Calculated properties

Calculations on Zr2Ti2N3 (C2/m) with WC (remark: doubtful: it includes the strain energy of another functional's geometry) yield an energy of formation of -1.70 eV/atom. With HSE06, we obtain for FeV3 (Pm-3n) an energy of formation of 0.15 eV/atom. With MS1, we obtain for NaCl (P4_2/mnm) an energy of formation of -1.87 eV/atom. Experimentally, NaCl (Fm-3m) has a formation enthalpy of -411 kJ/mol, or -2.13 eV/atom (298 K, bomb calorimetry). Calculations on InTi4MgN2 (P-6m2) with rVV10 yield an energy of formation of -1.00 eV/atom. Calculations on MoAs2 (Fd-3m) with r²SCAN yield an energy of formation of 0.60 eV/atom. Calculations on Cu2MgSiSe3Te (Cm) with N12 yield an energy of formation of -0.39 eV/atom. With r²SCAN, we obtain for Al2ZrSrBa2O9 (P-3m1) an energy of formation of -3.03 eV/atom. With HSE06, we obtain for IrCu2Ga (P4/mmm) an energy of formation of -0.26 eV/atom. Calculations on ZnRu4La2Ge3 (P-4m2) with MS1 (remark: doubtful: it includes the strain energy of another functional's geometry) yield an energy of formation of -0.52 eV/atom. With rVV10, we obtain for Ga2ZnSiO6 (P-3m1) an energy of formation of -1.87 eV/atom. With BEEF-vdW, we obtain for ZrCaB4 (P6/mmm) an energy of formation of -0.58 eV/atom. Calculations on LiZnP (P63mc) with revTPSS (remark: doubtful: it includes the strain energy of another functional's geometry) yield an energy of formation of -0.49 eV/atom. Calculations on PbCdSn2Se4 (Pmmm) with LAK yield an energy of formation of -0.47 eV/atom. Calculations on CuIrZn4 (I4/mmm) with PET-OMat-S (machine-learned potential) yield an energy of formation of -0.21 eV/atom. Calculations on RuTi (Pnma) with PBEsol yield an energy of formation of -0.41 eV/atom. As measured, RuTi (Pm-3m) has a formation enthalpy of -0.7981 eV/atom (calorimetry). Calculations on ordered Cd0.6Mg0.4Te (Imm2) with PBEsol yield an energy of formation of -0.56 eV/atom.